{"formula": "Tl2Ag2SnS4", "sg": "Ibam", "xc": "HSE", "calculated band gap [eV]": 2.07}
{"formula": "CeFe2AsN", "sg": "Cmcm, No. 63", "xc": "r²SCAN", "calculated band gap [eV]": 0.00}
{"formula": "Al3O3(BO3)", "sg": "P-1", "xc": "HSE", "calculated band gap [eV]": 7.00}
{"formula": "BeZrN2", "sg": "P21/c, No. 14", "xc": "HSE", "calculated band gap [eV]": 2.99}
{"formula": "KYP2O6", "sg": "P63/mmc", "xc": "r²SCAN", "calculated band gap [eV]": 5.42}
{"formula": "stannite-type CZSiS", "xc": "HSEsol", "calculated band gap [eV]": 2.57, "experimental value": "Cu2ZnSiS4 (β): optical gap = 3.2 eV (powder, approximate, absorption edge of α/β mixture, diffuse reflectance)"}
{"formula": "K2TiS3", "sg": "C2/c, No. 15", "xc": "r²SCAN", "calculated band gap [eV]": 1.49}
{"formula": "caesium lead bromide (CsPbBr3)", "sg": "P63/mmc, No. 194", "xc": "HSEsol", "calculated band gap [eV]": 3.37}
{"formula": "thallium gallium selenide (TlGaSe2)", "sg": "I4/mcm, No. 140", "xc": "HSE", "calculated band gap [eV]": 0.93, "experimental value": "TlGaSe2 (C2/c): band gap = 1.93 eV (indirect)"}
{"formula": "SrAlBO4", "sg": "Cc, No. 9", "xc": "HSE", "calculated band gap [eV]": 6.15}
{"formula": "Sr2SbTeI5", "sg": "C2/m, No. 12", "xc": "r2SCAN+rVV10", "calculated band gap [eV]": 1.42}
{"formula": "CeOBr", "sg": "P63/mmc, No. 194", "xc": "HSE", "calculated band gap [eV]": 3.01}
{"formula": "RbCuZrS3", "sg": "Cmcm, No. 63", "xc": "HSE", "calculated band gap [eV]": 1.48, "experimental value": "band gap = 1.44 eV (diffuse reflectance)"}
{"formula": "Al(SeO3)Br·6H2O", "sg": "R3, No. 146", "xc": "r2SCAN+rVV10", "calculated band gap [eV]": 5.18}
{"formula": "ScMnC2", "sg": "P63/mmc, No. 194", "xc": "r²SCAN", "calculated band gap [eV]": 0.00}
{"formula": "Ba2LuBiO6", "sg": "C2/m", "xc": "r²SCAN", "calculated band gap [eV]": 2.27}
{"formula": "Na3Au2O4F", "sg": "C2/m", "xc": "r²SCAN", "calculated band gap [eV]": 1.76}
{"formula": "Cs3Sr2Cl7", "sg": "I4/mmm", "xc": "HSE", "calculated band gap [eV]": 6.18}
{"formula": "LiCaBi", "sg": "Pnma, No. 62", "xc": "GGA-PBE", "calculated band gap [eV]": 0.57}
{"formula": "Rb3Ca2H6", "sg": "I4/mmm, No. 139", "xc": "GGA-PBE", "calculated band gap [eV]": 0.00}
{"formula": "OsInGa2", "sg": "P21/c, No. 14", "xc": "r²SCAN", "calculated band gap [eV]": 0.75}
{"formula": "strontium magnesium tungstate (Sr2MgWO6)", "sg": "I4/m, No. 87", "xc": "HSE", "calculated band gap [eV]": 4.56, "experimental value": "optical gap = 3.6 eV (at room temperature, from the onset of optical absorption)"}
{"formula": "Cs3OCl", "sg": "R-3", "xc": "an optimally tuned hybrid with spin-orbit coupling", "calculated band gap [eV]": 3.33}
{"formula": "thulium sesquitelluride (Tm2Te3)", "sg": "R-3m, No. 166", "case": "spin-restricted", "xc": "r2SCAN+rVV10", "remark": "4f levels left out", "calculated band gap [eV]": 1.20}